Computed values

According to DFT (r2SCAN), Ta2MoAl7Co (Cm) has a volumetric mass density of 7.081 g/cm^3, a ⟨d_NN⟩ of 2.630 Å, a cell length a of 9.261 Å, a b-axis length of 3.701 Å, a lattice parameter c of 9.952 Å and a conventional unit cell angle β of 104.0 deg.

According to DFT (r2SCAN), tetragonal Fe5Co4Pt (#123) (remark: doubtful: it includes the strain energy of another functional's geometry) has an enthalpy of formation of -0.21 eV/atom.

According to DFT (r2SCAN), orthorhombic PbAg2GeO4 (#23) has a cell volume per atom of 14.8 Å³ per atom.

According to DFT (r2SCAN), tetragonal Ni3CdAl2 (#123) has an enthalpy of formation of -0.46 eV/atom.

At the DFT-LDA level, monoclinic C4H3BrN2 (#14) (3 GPa) shows a m_e* of 3.03 mₑ.

At the PET-OMat-S (machine-learned potential) level, ZnMg4SeTe4 (Imm2) shows a bulk modulus K of 38 GPa.

According to DFT-LDA, Hf2Zr2C3O (R-3m) (at 15 GPa) has a mean density of states in a window of roughly ±0.2 eV centred on E_F of 0.293 states/eV per atom.

At the DFT (PBEsol) level, rhombohedral Ti2Al3Co3 (#166) (remark: without LO-TO splitting) shows a highest-frequency Γ mode without LO–TO splitting of 430 cm-1.

According to DFT (r2SCAN), orthorhombic Zr2Cr2CN3 (#44) (without spin polarization) has a mean density of states in a window of roughly ±0.4 eV centred on E_F of 0.531 states/eV per atom.

According to DFT (PBEsol), rhombohedral Y3C2 (#166) has a lowest zone-center optical phonon frequency (negative if imaginary) of 62.05 cm-1.

At the DFT (PBEsol) level, monoclinic Mn3AlTe6 (#6) shows a cell volume per atom of 25.7 Å³ per atom.

At the DFT (r2SCAN) level, tetragonal SrMg2Ir4Si4 (#121) shows an enthalpy of formation of -0.80 eV/atom.

According to rMS-RPBEl, orthorhombic Ni2CuAl5 (#44) (remark: doubtful: it includes the strain energy of another functional's geometry) has an enthalpy of formation of -0.27 eV/atom.

According to hybrid DFT (HSE06), tetragonal TaRuCoGa (#111) has a theoretical bandgap of 0.00 eV.

At the DFT-LDA level, Al6N3PAs2 (P3m1) (remark: doubtful: it includes the strain energy of another functional's geometry) shows an enthalpy of formation of -0.81 eV/atom.

According to hybrid DFT (HSE06), tetragonal CaAg6Ge2 (#123) (same cell size and shape as CaAg6Sn2) has a bulk modulus K of 39 GPa.

According to hybrid DFT (HSE06), rhombohedral Na3SbF6 (#146) has a volumetric mass density of 3.455 g/cm^3, a ⟨d_NN⟩ of 2.184 Å, a cell length a of 5.963 Å, a lattice parameter c of 14.27 Å and an average nearest-neighbor distance at the 6-coordinate Na site of 2.350 Å.

At the r²SCAN+D3(BJ) level, orthorhombic CH4N2O (#62) shows a cell volume per atom of 7.9 Å³ per atom.

According to PBEsol+DMFT, orthorhombic MoPt2 (#71) (+1% biaxial strain parallel to (010)) has a theoretical bandgap of 0.00 eV.

At the DFT-LDA level, orthorhombic CO2 (#60) (4.5 GPa) shows a cell volume per atom of 10.4 Å³ per atom. Experiment gives CO2 (Pa-3) at ambient pressure a volume of 14.82 Å³/atom (150 K, diffraction).

According to DFT (r2SCAN), Cu2RhAl3 (P4/mmm) (on the lattice of Ru2RhAl3) has a mean density of states in a window of roughly ±0.2 eV centred on E_F of 0.312 states/eV per atom.

According to hybrid DFT (HSE06), tetragonal VNi2Al (#123) (remark: without LO-TO splitting) has a highest-frequency Γ mode without LO–TO splitting of 336 cm-1.

At the vdW-DF-C09 level, monoclinic C18H14N2S4 (#14) shows a m_e* of 3.19 mₑ.

At the PET-OMat-S (machine-learned potential) level, In2Zr2Se3S3 (Pm) (+3% biaxial strain in the (001) plane) shows a cell volume per atom of 27.6 Å³ per atom.

At the DD-r²SCANH level, SrZrTeO6 (P312) (at 3 GPa) shows a theoretical minimum direct band gap of 6.086 eV and a median optical transition energy of 12.71 eV.

At the BEEF-vdW level, orthorhombic Fe2AlGe (#42) (AFM, alternating (001) planes) shows a mean density of states in a window of roughly ±0.4 eV centred on E_F of 0.898 states/eV per atom and a max. atomic spin moment m_s of 0.097 Bohr magnetons.

At the DFT (r2SCAN) level, Hf4Ag3PdCu4 (Amm2) shows a theoretical bandgap of 0.00 eV.

At the DFT (r2SCAN) level, rhombohedral Al4C3 (+3.38% [0001]/[11-20] shear strain) shows a m_h* (harmonic average over directions) of 0.738 mₑ, an energy difference ΔE with respect to the unstrained lattice of 4.738 meV per atom and a shear stress of 3.939 GPa.

According to DFT (r2SCAN), orthorhombic YScGaN3 (#44) (10 GPa) has a m_h* (harmonic average over directions) of 0.494 mₑ.

At the rev-vdW-DF2 level, PdO2F5 (P1) shows a cell volume per atom of 12.6 Å³ per atom.

At the DFT (PBEsol) level, NaMnSi2O6 (C2/c) (spins ferromagnetic) shows an enthalpy of formation of -2.46 eV/atom.

According to DFT-LDA, cubic NbS2 (#205) (remark: doubtful: it includes the strain energy of another functional's geometry) has an energy relative to the R3m phase of 399.5 meV per atom.